Simulation summary

InAlNSb in P3m1 / TM / theoretical VBM–CBM gap 0.00 eV
(100)-oriented BaAg₂In₂ surface in P4/nmm, 9.5 Å slab / vdW-DF3-opt1 / theoretical VBM–CBM gap 0.00 eV
Ir3Al4 in R-3m, (0001) surface, 13.5 Å film / HSE06 / theoretical VBM–CBM gap 0.00 eV
Ag₂PdO₂ in C2/m / mBEEF / theoretical VBM–CBM gap 0.78 eV
tungsten ditelluride in Pnma / HSE06+D3(BJ) / theoretical VBM–CBM gap 0.00 eV; vs observed: WTe2 (1T' monolayer, Pmn21): band gap 0.06 eV (monolayer, film, ARPES)
(100)-oriented Fr₂VOF₅ surface in I4mm, 6.3 Å slab / PBEsol / theoretical VBM–CBM gap 3.04 eV
(001)-oriented BaCuSi surface in P2₁3, 13.1 Å slab / PBEsol / theoretical VBM–CBM gap 0.00 eV
PdAuIn4 in P4/mmm, (101) surface, 14.9 Å film / HSE06 / theoretical VBM–CBM gap 0.00 eV
(010)-oriented TiMo₁₁ surface in Cmmm, 19.9 Å slab / HSE06 / theoretical VBM–CBM gap 0.00 eV
PdNi₂Si₂ in P4/mbm / WC / theoretical VBM–CBM gap 0.00 eV
(110)-oriented La₈Ag₂Al surface in C2/m, 4.9 Å slab / HSE06 / theoretical VBM–CBM gap 0.00 eV
SnS in P212121, (010) surface, 8.9 Å film / PBEsol / theoretical VBM–CBM gap 0.83 eV; vs observed: bulk SnS (Pnma): band gap 1.1 eV
(100)-oriented Rb₂MgCl₂Br₂ surface in I4/mmm, 10.0 Å slab / HSE06 / theoretical VBM–CBM gap 4.98 eV
Al₂BN₃ in Amm2 / GW (G0W0@r2SCAN) / theoretical VBM–CBM gap 4.25 eV
Al₄AsSb₃ in P3m1 / PBEsol / theoretical VBM–CBM gap 0.27 eV
(001)-oriented PdAu₃In₂ surface in C2/m, 8.9 Å slab / HSE06 / theoretical VBM–CBM gap 0.00 eV
CoPdNi₃ in Cm / PBEsol+DMFT / theoretical VBM–CBM gap 0.00 eV
(010)-oriented Ta₂WMo₂ surface in Fmm2, 6.8 Å slab / PBEsol / theoretical VBM–CBM gap 0.00 eV
TlCu3Se2 in C2/m, (110) surface, 11.1 Å film / HSE06 / theoretical VBM–CBM gap 1.72 eV
LuLaO₂ in R3̄m / PBEsol / theoretical VBM–CBM gap 0.00 eV
Mg₂Pb₂TeSSe₂ in P1̄ / r2SCANh / theoretical VBM–CBM gap 1.61 eV
Ba₂La₂CuAgO₈ in Amm2 / PBEsol+DMFT / theoretical VBM–CBM gap 0.41 eV
Mn₃Ge in Fm3̄m / r2SCAN / theoretical VBM–CBM gap 0.00 eV; vs observed: Mn3Ge (phase not stated): band gap 0 eV (a metal, no gap)
(110)-oriented SrRh₂SiGe surface in P4/nmm, 6.3 Å slab / HSE06 / theoretical VBM–CBM gap 0.00 eV
Cs2NaUCl6 in Fm-3m / OFR2 / theoretical VBM–CBM gap 1.13 eV
Cd₂SiGeP₃As in P1 / HSE06 / theoretical VBM–CBM gap 1.95 eV
TiB in Cmcm, (100) surface, 4.9 Å film / HSEsol / theoretical VBM–CBM gap 0.00 eV; vs observed: bulk TiB (Pnma): band gap 0 eV (a metal, no gap)
Li3Hg2In3Se3S5 in P1 / PBEsol / theoretical VBM–CBM gap 1.15 eV
Ir2As2TeSe in P21 / SCAN0 / theoretical VBM–CBM gap 2.49 eV
Pd2Cu7Al2Sn in Imm2 / HSE06 / theoretical VBM–CBM gap 0.00 eV
(010)-oriented LaBiO₂Se surface in P2₁/m, 8.1 Å slab / PBEsol / theoretical VBM–CBM gap 2.24 eV
(101)-oriented Mg₅Y surface in P4/mmm, 10.0 Å slab / r2SCAN / theoretical VBM–CBM gap 0.00 eV